Calculated properties

With bond-order (force field), we obtain for ordered CdSe$_{0.6}$Te$_{0.4}$ (R3m) (ε = +1.5% along [0001], all other strain components zero) (remark: without LO-TO splitting) a top zone-centre optical mode of 213 cm-1.
With r2SCAN+D3(BJ), we obtain for Cu$_{2}$SnBr$_{6}$ (R$\bar{3}$) (pressurized to 8 GPa) a volume per atom of 21.4 Å³/atom.
Calculations on YTi2N3 (P-3m1) with HSE yield a bulk modulus B of 251 GPa.
With HSE, we obtain for Al$_{3}$GaC$_{2}$O$_{2}$ (Fmm2) (-0.8% uniaxial strain parallel to [010]) a volume per atom of 11.3 Å³/atom.
With HSE, we obtain for Cs$_{2}$P$_{2}$S$_{5}$O (Imm2) an average distance from O to the nearest atom of 1.651 Å.
Calculations on ordered MgS$_{0.2}$Se$_{0.8}$ (I4/mmm) (under biaxial strain of +1.5% in the (001) plane) with PET-OMat-S (machine-learned potential) yield a strain energy of 3.593 meV atom⁻¹ and a mean in-plane stress (negative in compression) of 1.827 GPa.
With HSE, we obtain for Zn7S4TeSe2 (Cm) (remark: without LO-TO splitting) a top zone-centre optical mode of 325 cm-1.
Calculations on Zn$_{6}$Se$_{2}$TeS$_{3}$ (P1) with r²SCAN yield a lowest optical phonon frequency at Γ (imaginary shown as negative) of 59.46 cm-1, a mean high-frequency relative permittivity of 6.209 and a static refractive index n(0) averaged over directions of 2.492.
With HSE, we obtain for LiOsF$_{6}$ (R$\bar{3}$) a cell parameter a of 5.352 Å, a length of lattice vector c of 13.58 Å, a theoretical density of 4.602 g cm⁻³ and a ⟨d$_{NN}$⟩ of 1.898 Å. Experimentally, it has a = 5.106, c = 13.611 Å (299 K, synchrotron powder XRD).
With GGA-PBEsol, we obtain for KMgPCl$_{6}$ (P312) ((10$\bar{1}$0)-plane biaxial strain: +3.6%, cell clamped out of plane) a calculated band gap of 3.18 eV.
Calculations on MoCu$_{3}$Al$_{2}$ (P4/mmm) with PET-OMat-S (machine-learned potential) yield a formation energy per atom of -0.05 eV/atom.
With GGA-PBEsol, we obtain for Au3Ag2In (P-6m2) a bulk modulus B of 122 GPa.
Calculations on FrLiHgS$_{2}$ (I$\bar{4}$m2) with GGA-PBEsol yield a volume per atom of 25.5 Å³/atom.
Calculations on Ta$_{5}$Cr (P$\bar{3}$m1) with HSE (remark: without LO-TO splitting) yield a top zone-centre optical mode of 228 cm-1.
With HSE, we obtain for La$_{2}$Ru$_{2}$Zn (Immm) a D(E) averaged from about 0.2 eV below to about 0.2 eV above E$_{F}$ of 0.401 states/eV per atom.
With SOGGA, we obtain for MgAg$_{2}$TiSe$_{4}$ (I$\bar{4}$) a volume per atom of 25.0 Å³/atom.
With r²SCAN, we obtain for InNbO4 (Cmcm) (remark: without LO-TO splitting) a top zone-centre optical mode of 902 cm-1. In experiments on InNbO4 (P2/c), the highest zone-centre phonon is 817 cm⁻¹ (powder, Raman spectroscopy).
Calculations on AgCuNi$_{2}$O$_{4}$ (P$\bar{6}$m2) with r²SCAN yield a lowest optical phonon frequency at Γ (imaginary shown as negative) of 46.51 cm-1.
With PET-OMAD-S (machine-learned potential), we obtain for V$_{2}$Pd (P4/nmm) (remark: without LO-TO splitting) a top zone-centre optical mode of 315 cm-1.
Calculations on Rb$_{2}$NaInCl$_{4}$ (P2/m) with r²SCAN yield a volume per atom of 31.7 Å³/atom.
Calculations on ε-TaN (P$\bar{6}$2m) (under biaxial strain of -1.6% in the (0001) plane) with GGA-PBEsol (remark: without LO-TO splitting) yield a top zone-centre optical mode of 742 cm-1.
Calculations on AgInSnTe4 (I-4) with HSE yield a calculated lowest direct bandgap of 1.311 eV.
With GGA-PBEsol, we obtain for NaScBi$_{2}$O$_{6}$ (R3) ((0001)-plane biaxial strain: +3%, cell clamped out of plane) a strain energy of 20.92 meV atom⁻¹ and a mean in-plane stress (negative in compression) of 7.510 GPa.
Calculations on Sc$_{2}$AlGaN$_{4}$ (C2/m) with r²SCAN yield an ε$_{s}$ of 35.6.
Calculations on TiNbZn$_{2}$ (P4/mmm) (-2% uniaxial strain parallel to [100]) with OFR2 yield a volume per atom of 15.1 Å³/atom.
With HSE, we obtain for RuS$_{2}$ (P4$_{2}$/mnm) a volume per atom of 16.9 Å³/atom. Experiment gives RuS2 (Pa-3) a volume of 14.72 Å³/atom (diffraction).
With HISS+SOC, we obtain for Mg2Hg2SSe3 (P3m1) a CBM effective mass of 0.13 m0.
With OFR2, we obtain for MgHg2Se3 (P63mc) (remark: doubtful: the gap is so narrow that the bands may be crossed or inverted) a calculated band gap of 0.03 eV.
With MACE-MPA-0 (machine-learned potential), we obtain for Fe$_{3}$GaPb$_{2}$ (P6/mmm) a volume per atom of 18.9 Å³/atom.
Calculations on ordered CaS$_{0.8}$Se$_{0.2}$ (C2/m) with PET-OMat-S (machine-learned potential) yield a volume per atom of 24.0 Å³/atom.
Calculations on KRuSe$_{2}$ (R3m) with GGA-PBEsol yield a volume per atom of 22.3 Å³/atom.
Calculations on LaAsO$_{4}$ (I4$_{1}$/amd) with mBJ yield a calculated band gap of 5.09 eV.